DFT results

With GGA-PBEsol, we obtain for BeHgZn2S4 (R3m) a calculated band gap of 1.00 eV.
With GGA-PBEsol, we obtain for In₅AgS₈ (P4̄2m) (remark: doubtful) a static dielectric constant of 11.0.
Calculations on Ca₃SrS₄ (P4/mmm) (ε_[110] = -1.5%, uniaxial) with HSE yield a volume of 24.0 Å³/atom.
With r²SCAN, we obtain for MgB₂GeN₄ (I4̄2m) a lowest optical phonon at the zone centre (negative if imaginary) of 322.3 cm⁻¹, a mean electronic relative permittivity of 5.022, a long-wavelength refractive index (mean over directions) of 2.241 and a birefringence (extraordinary less ordinary index) of 0.096.
With GGA-PBEsol, we obtain for VFeAg₂S₄ (Amm2) (remark: not the ground state) a formation energy of -0.34 eV/atom.
Experiment gives Sc2O3 (Ia-3) a volume of 11.80 Å³/atom (diffraction). With SevenNet-l3i5 (machine-learned potential), we obtain for Sc₂O₃ (scandia) (Immm) a volume of 12.8 Å³/atom.
Calculations on Cu₂SrTe₂ (P3̄m1) with LDA yield a volume of 23.6 Å³/atom.
With HISS+SOC, we obtain for AlGaIn₂Sb₄ (Pm) a calculated band gap of 0.48 eV.
Calculations on V₃WS₈ (P6̄m2) with HSE06+D3(BJ) yield a bulk modulus of 66 GPa.
With PET-OMAD-S (machine-learned potential), we obtain for SnZn₃Te₄ (I4̄2m) a volume of 31.7 Å³/atom.
With HSE, we obtain for HfLi₂RbCsSe₄ (P2) a calculated smallest direct gap of 3.700 eV.
Calculations on BaCu4As2 (Cmmm) (+2.4% biaxial strain in the (100) plane, other dimensions held) with MS-PBEl yield a density of states within about 0.2 eV of the Fermi level of 0.361 states/eV per atom.
With HSE, we obtain for LiMnCl6 (C2/m) a magnetic moment of 0.25 μB/atom.
With HSE, we obtain for LiNaS (F4̄3m) a calculated band gap of 4.20 eV.
Calculations on red zinc diphosphide (+3% (001) biaxial strain) with GGA-PBEsol yield an energy relative to the unstrained cell of 14.54 meV/atom and a mean in-plane stress, positive in tension of 3.900 GPa.
Calculations on LaPdCuGa (R3m) with r²SCAN yield a density of states within about 0.2 eV of the Fermi level of 0.631 states/eV per atom, a mean Fermi velocity of 4.573 10⁵ m/s, a Drude plasma energy (mean over directions) of 4.916 eV, a Drude plasma energy (in the basal plane) of 5.691 eV, a Drude plasma energy (along c) of 2.781 eV and a resistivity times mean free path, ρλ (mean over directions) of 12.94 10⁻¹⁶ Ω m².
Calculations on beta-diniobium nitride (P3̄1m) with PBEsol+DMFT yield a largest lasting moment of a d shell in the paramagnet of 0.022 μB, a largest instantaneous moment of a d shell of 1.676 μB and a mass enhancement of the quasiparticles of 1.096.
With LDA, we obtain for GaInNAs (R3m) (-3% (0001) biaxial strain) a volume of 17.8 Å³/atom.
Calculations on SnHgAsSb (R3m) with BEEF-vdW yield a density of states within about 0.2 eV of the Fermi level of 0.127 states/eV per atom.
Calculations on Ta6PdSb (Pm-3) with r2SCAN-L yield a density of states within about 0.2 eV of the Fermi level of 1.425 states/eV per atom.
Calculations on HgZn4S5 (I-4) (+1.6% biaxial strain in the (001) plane, other dimensions held) with GGA-PBEsol yield a calculated band gap of 1.27 eV.
With BLYP+D3(BJ), we obtain for HgNa₂Cs₂Sb₂ (R3̄m) (remark: doubtful) a hole mass (harmonic mean over directions) of 0.853 m_e.
Experiment gives unstrained Ta2SrBa3O9 (P63/mmc) a volume of 16.34 Å³/atom (diffraction). Calculations on Ta₂SrBa₃O₉ (P3̄m1) (+1.2% (101̄0) biaxial strain) with r²SCAN yield a volume of 15.8 Å³/atom.
Calculations on Cu₂SrO₂ (I4₁/amd) (ε_[001] = -1%, uniaxial) with GGA-PBEsol yield a lowest optical phonon at the zone centre (negative if imaginary) of 53.14 cm⁻¹, a mean lattice thermal conductivity at 300 K of 1.964 W/(m K), a lattice thermal conductivity across the c axis at 300 K of 1.833 W/(m K), a lattice thermal conductivity along the c axis at 300 K of 2.224 W/(m K) and a mean lattice thermal conductivity at 300 K with a single isotope of each element of 1.969 W/(m K).
Calculations on MgIn2GeO6 (R-3) with TASK yield a calculated band gap of 3.65 eV.
With r²SCAN, we obtain for NbV₂ZrN₄ (P4/mmm) (remark: not the ground state) a magnetic moment of 0.50 μB/atom.
Calculations on Al₃ZnZr₂ (R3̄m) with HSE yield a formation energy of -0.57 eV/atom.
With rev-vdW-DF2, we obtain for CdZn2As2 (R-3m) a calculated band gap of 0.00 eV.
With HSE, we obtain for Cd₃ZnTe₄ (I4̄2m) a calculated smallest direct gap of 1.638 eV.
Calculations on CdCs₂Br (Cmcm) with r²SCAN yield a density of states within about 0.4 eV of the Fermi level of 0.410 states/eV per atom and a highest zone-centre vibration of the computed cell of 120.8 cm⁻¹.
With PBEsol+DMFT, we obtain for Co2N (Pnnm) (+3.6% shear strain between [001] and [100]) a largest lasting moment of a d shell in the paramagnet of 0.275 μB, a largest instantaneous moment of a d shell of 1.543 μB and a mass enhancement of the quasiparticles of 1.608.
With HSE12s, we obtain for AlGa₂As₃ (P3m1) (4 GPa) a calculated smallest direct gap of 2.154 eV.